Computed values

When InAlPSb in Pmm2 (-1% biaxial strain in the (001) plane) is calculated with revPBE+D3(BJ) (remark: without LO-TO splitting), the highest zone-center phonon frequency is 395 cm-1.
When InGaAlAs$_{3}$ in P3m1 is calculated with PET-OMat-S (machine-learned potential), the volume is 26 Å³/atom.
We ran PET-OMat-S (machine-learned potential) on CrCuInAl in P4mm (remark: not the ground state) and found that its elastic constant C44 is 60.91 GPa, its Poisson's ratio (Hill average) is 0.287, its longitudinal speed of sound in a polycrystal is 4.820 km/s, its transverse speed of sound in a polycrystal is 2.634 km/s and its elastic Debye temperature is 351.5 K.
We ran DFT-PBEsol on Ta$_{2}$W$_{3}$ in Fmmm (+1.2% isotropic strain within the (010) plane) and found that its volume is 17 Å³/atom.
We ran DFT-PBEsol on Ni$_{4}$Si$_{3}$Ge in Pm (-1.2% isotropic strain within the (010) plane) and found that its lattice constant a is 5.118 Å, its lattice constant b is 3.414 Å, its lattice constant c is 5.518 Å, its density is 6.746 g/cm³, its mean distance to the nearest neighbour is 2.274 Å and its shortest distance from Ge to its first shell of neighbours is 2.318 Å.
We ran PBE0@PBE on AlNbN2Br2 in Pm (+1% biaxial strain in the (100) plane) and found that its computed smallest direct gap is 3.957 eV.
We ran DFT-PBEsol on Ti$_{2}$GaAl in Cmmm (-1.5% isotropic strain within the (100) plane) and found that its density of states within about 0.2 eV of the Fermi level is 0.836 states/eV per atom, its mean Fermi velocity is 3.264 10⁵ m/s, its energy relative to the unstrained cell is 6.317 meV/atom and its mean in-plane stress, positive in tension is -3.648 GPa.
We ran vdW-DF-cx on dhcp Co in P6$_{3}$/mmc and found that its volume is 11 Å³/atom. When Co (Fm-3m) is measured, the volume is 11.13 Å³/atom (291 K, diffraction).
We ran DFT-PBE on CdI2-type PtSe$_{2}$ (+1.5% isotropic strain within the (0001) plane) and found that its density of states within about 0.2 eV of the Fermi level is 0.252 states/eV per atom.
We ran DFT-PBE on sc As and found that its bulk modulus is 78 GPa. In experiments on As (R-3m), the bulk modulus is 63.1 GPa (298 K).
When WSi$_{2}$ in P6/mmm is calculated with PET-OMat-S (machine-learned potential), the volume is 14 Å³/atom. Measurements on WSi2 (I4/mmm) find a volume of 13.48 Å³/atom (diffraction).
We ran GFN1-xTB (tight binding) on WZ InP (under +6.75% shear between [11-20] and [1-100]) (remark: without LO-TO splitting) and found that its highest zone-center phonon frequency is 337 cm-1. Experiment gives unstrained InP (zincblende, F-43m) a highest zone-centre phonon of 308.2 cm⁻¹ (4.2 K, quoted from earlier work).